DFT results

Compound  Space group  Case  lab value  Functional  Result
GaInO$_{3}$  R3c  -  GaInO3 (β-Ga2O3 type, C2/m): band gap 3.3 eV (approximate)  HSE06@PBE  calculated band-gap energy 3.30 eV
beta-SnS  Cmcm  -1.5% biaxial strain in the (100) plane  -  MACE-MPA-0+D3(BJ) (machine-learned potential)  energy relative to the unstrained structure 1.719 meV atom⁻¹; average of the two in-plane principal stresses (tension taken as positive) -0.818 GPa
2H-tungsten diselenide  P6$_{3}$/mmc  biaxial ε$_{∥}$ = +1%, (0001) plane  -  PBE+D3(BJ)  lattice strain perpendicular to the (0001) planes -0.377 %
Cu$_{2}$LaSi$_{2}$  I4/mmm  +3% [110] uniaxial strain  -  DFT (PBEsol)  average volume per atom 16.8 Å^3/atom
lead(II) oxide  -  two-dimensional crystal  -  DFT (PBEsol)  electron affinity χ 2.04 eV
hexagonal-diamond Ge  P63/mmc  -1% uniaxial strain along [11-20]  -  DFT (PBEsol)  energy relative to the unstrained structure 0.915 meV atom⁻¹; uniaxial normal stress (compression negative) -1.314 GPa
brookite TiO2  Pbca  +3% biaxial strain in the (100) plane  unstrained TiO2 (Pbca): volume 10.72 Å³/atom (diffraction)  DFT (r2SCAN)  average volume per atom 11.0 Å^3/atom
CaCl$_{2}$H$_{2}$Rb$_{2}$  P4/mmm  -  -  DFT (LDA)  average volume per atom 25.4 Å^3/atom